Computed values

At the PBEsol level, phosphorus substituting for sulfur (site 2 of 2) in BiNb2S4Sb (P-3m1) (substitution level 1/16) (remark: doubtful) shows a density of states within about 0.4 eV of the Fermi energy of 0.301 states/eV per atom. When bulk CSi (β (cubic, diamond-type), F-43m) is measured, the band gap is 2.2 eV. At the LDA level, a (110)-oriented surface of β-CSi (H-terminated 10.8 Å slab) shows a calculated Eg of 1.74 eV. When CrNaS2 (R-3m) is measured, the ordered moment is 3 μB (O3-type layered, rhombohedral, for Cr, quoted experimental value). At the BLYP level, O3-type CrNaS2 (R-3m) shows a largest atomic spin magnetic moment of 2.885 μ_B. At the rVV10 level, a (100)-oriented surface of ordered W0.5Mo0.5 (Cmmm) (9.5 Å thick film) shows a work function Φ of 4.41 eV. At the PBEsol level, ordered Sc0.5In0.25Ga0.25N (P4/mmm) shows a lattice parameter along the a axis of 3.167 angstrom, a c-axis length of 8.964 angstrom, a ρ_calc of 6.104 g/cm³, a mean nearest-neighbor separation of 2.148 angstrom and a closest atom–atom distance of 2.104 angstrom. At the r²SCAN level, a (11-20)-oriented surface of CCaN2 (R-3m) (5.6 Å thick film) shows a calculated Eg of 2.92 eV. At the PBE+D3 level, a nanosheet of ordered Bi2S1.5Se1.5 (C2/m) (layer count 1) shows a valence band maximum below the vacuum level of 6.14 eV. At the HSE06@PBE level, Ga5P2AsSb2 (Cm) shows a calculated largest energy gap near the Fermi level of 1.269 eV and a calculated occupied-unoccupied gap of 1.269 eV. At the PBEsol level, Cu substituting for Zn (site 4 of 4) in Zn3S2Se (R3) (1 in 12) shows an energy of substitution of 1.62 eV. At the PBEsol level, phosphorus substituting for nitrogen (site 4 of 4) in CHfN4Zr4 (R3m) (8.33% P-doped) shows a density of states within about 0.4 eV of the Fermi energy of 0.299 states/eV per atom. Measurements on AlAs (F-43m) find an ionisation energy of 6 eV. At the PBEsol level, the (11-20) surface of wurtzite AlAs (P63mc) (10.0 Å film) shows a valence band maximum below the vacuum level of 5.47 eV. At the HSE06@PBE level, a (100)-oriented surface of ordered Sn0.5Ge0.5O2 (Cmmm) (12.9 Å thick film) shows a valence band maximum below the vacuum level of 9.34 eV.